DFT results

CLi2Si3Ti3 (space group P63/mcm, no. 193) was studied in r2SCAN, where its energy of formation equals -0.56 eV/atom.

Within r2SCAN, Mg3MnNi5 (space group P-3m1, no. 164) is found to have an energy of formation of -0.16 eV/atom.

Within r2SCAN, Ti3Tl2B4 (space group P-3m1) is found to have an energy of formation of -0.65 eV/atom.

Hf2Zr3TaC3N3 (space group P2/m) was studied in PBEsol, where its energy of formation equals -1.42 eV/atom.

Within r2SCAN, ordered Sn0.5Si0.5 (space group F-43m, no. 216) is found to have an energy of formation of 0.15 eV/atom.

PrNi (space group Cmcm) was studied in r2SCAN, where its energy of formation equals -0.23 eV/atom. In the lab, it shows a formation enthalpy of -56.2 kJ/mol, or -0.291 eV/atom (CrB type).

C3NTi4 (space group I4/mmm, no. 139) was studied in r2SCAN, where its energy of formation equals -1.26 eV/atom.

Within r2SCAN, Al12Ba7K2O24Te (space group R3m, no. 160) is found to have an energy of formation of -3.12 eV/atom.

silicon (space group C2/m, no. 12) was studied in r2SCAN, where its energy of formation equals 0.10 eV/atom.

Within r2SCAN, CsS6Sc4 (space group P21/m, no. 11) is found to have an energy of formation of -2.14 eV/atom.

Within r2SCAN, LiO2Ti3 (space group P63/mmc, no. 194) is found to have an energy of formation of -1.90 eV/atom.

K2BiNbO6 (space group P23) was studied in r2SCAN, where its energy of formation equals -1.99 eV/atom.

Co2Ni9 (space group Cmcm, no. 63) was studied in r2SCAN, where its energy of formation equals 0.03 eV/atom.

Within r²SCAN+rVV10, CaN2Ta (space group R-3m, no. 166) is found to have an energy of formation of -1.51 eV/atom. In experiments on CaN2Ta (R-3m), the formation enthalpy is -643.7 kJ/mol, or -1.668 eV/atom (powder, high-temperature oxide melt drop solution calorimetry).

Within r2SCAN, GaMg4NbRh4 (space group Amm2, no. 38) is found to have an energy of formation of -0.55 eV/atom.

Within r2SCAN, Heusler MnNi2Sb is found to have an energy of formation of -0.19 eV/atom.

Within r2SCAN, Co2NaSi4 (space group R-3m, no. 166) is found to have an energy of formation of -0.29 eV/atom.

Al4GaGeRu4 (space group P4mm, no. 99) was studied in r2SCAN, where its energy of formation equals -0.62 eV/atom.

Within r2SCAN, Rb3ScTeO6 (space group R-3c) is found to have an energy of formation of -2.08 eV/atom.

Within r2SCAN, S9Sr4Ta2 (space group P2/c, no. 13) is found to have an energy of formation of -1.83 eV/atom.

Within r2SCAN, ZnAl2S4 (space group Fd-3m) is found to have an energy of formation of -1.20 eV/atom.

Within r²SCAN+rVV10, AsFrS3 (space group Immm, no. 71) is found to have an energy of formation of -0.59 eV/atom.

Within r2SCAN, ordered Hf0.5Zr0.5O2 (space group Pban, no. 50) is found to have an energy of formation of -3.73 eV/atom.

Within r2SCAN, Al3Cd2Cu3Se2Te8Zn2 (space group C2, no. 5) is found to have an energy of formation of -0.52 eV/atom.